Computed values

Q: What does MS2 give for hexagonal close-packed palladium?
A: The cell volume per atom is 14.7 Å³ per atom.
As measured, Pd (Fm-3m) has a volume of 14.75 Å³/atom (diffraction).

Q: What does PBE0@PBE give for Ru2GeSi [P21] (at 3 GPa) (remark: doubtful: the step to a band edge, which was taken from another method's bands, may not hold here)?
A: The calculated minimum direct band gap is 0.898 eV.
Measurements on RuSi0.5Ge0.5 (alloy, P213) at ambient pressure find a band gap of 0.2 eV (electrical transport).

Task: estimate the SevenNet-l3i5 (machine-learned potential) result for cubic ZrO2 [Fm-3m].
Answer: B0 232 GPa
Experiment gives ZrO2 (cubic, Fm-3m) a bulk modulus of 239 GPa (film, nanostructure, nanocrystalline, 5-10 nm grains, stabilizer-free, derived from indentation, nanoindentation).

Q: What does vdW-DF-cx give for Ga2AlSb3 [C2221]?
A: The cell volume per atom is 29.7 Å³ per atom.

Task: estimate the DFT-PBE result for copper(I) bromide-IV [P4/nmm, tetragonal] (+1.5% isotropic strain within the (001) plane) (remark: doubtful: the cell may not be fully relaxed).
Answer: calculated minimum direct band gap 0.868 eV
In the lab, unstrained CuBr (F-43m) shows an optical gap of 2.97 eV (the lowest exciton, extrapolated to 0 K).

Q: What does DFT-PBEsol give for Cu (copper)?
A: The cell volume per atom is 11.3 Å³ per atom.
In experiments on it, the volume is 11.49 Å³/atom (180 K, diffraction).

Q: What does DFT-r2SCAN give for anti-K2NiF4-type Ca4P2O (lattice parameters set to Ca4As2O values)?
A: The nearest-neighbor distance averaged over all atoms is 2.577 angstrom and the average distance from the P site to its 9 nearest neighbors is 3.152 angstrom.

Task: estimate the DFT-PBE result for C14 TaCo2 [P63/mmc] (spins alternating (11-20) planes).
Answer: net magnetization 0.00 μB per atom